{"formula": "PbCd2O4", "sg": "Pbam", "xc": "DFT-r2SCAN", "net magnetic moment [μB/atom]": 0.00}
{"formula": "MgTa2N4", "sg": "Cmcm", "xc": "DFT-r2SCAN", "net magnetic moment [μB/atom]": 0.00}
{"formula": "AgCdInSe3", "sg": "I-42d", "xc": "r²SCAN+rVV10", "net magnetic moment [μB/atom]": 0.00}
{"formula": "RuMo2Se4", "sg": "P-1", "xc": "r²SCAN+rVV10", "net magnetic moment [μB/atom]": 0.00}
{"formula": "BaCdS2", "sg": "Pnma", "xc": "DFT-r2SCAN", "net magnetic moment [μB/atom]": 0.00}
{"formula": "LiAg6Cd", "sg": "C2/m", "xc": "DFT-r2SCAN", "net magnetic moment [μB/atom]": 0.00}
{"formula": "CdInPS", "sg": "R3m", "xc": "HSE06+D3", "net magnetic moment [μB/atom]": 0.00}
{"formula": "Sc3AlO6", "sg": "Cmc2_1", "xc": "DFT-HSE06", "net magnetic moment [μB/atom]": 0.00}
{"formula": "Mn2CoGa", "sg": "Imm2", "experiment": "Mn2CoGa (F-43m): net moment 0.512 μB/atom (at 2 K, by magnetometry, on a single crystal)", "xc": "DFT-r2SCAN", "remark": "the magnetic order is undecided", "net magnetic moment [μB/atom]": 0.00}
{"formula": "ZnMnGa4Se8", "sg": "P-4", "xc": "r²SCAN+rVV10", "net magnetic moment [μB/atom]": 0.00}
{"formula": "Hf4AlP", "sg": "I422", "xc": "DFT-r2SCAN", "net magnetic moment [μB/atom]": 0.00}
{"formula": "ordered Ba0.2Sr0.8O", "sg": "R-3m", "xc": "DFT-r2SCAN", "net magnetic moment [μB/atom]": 0.00}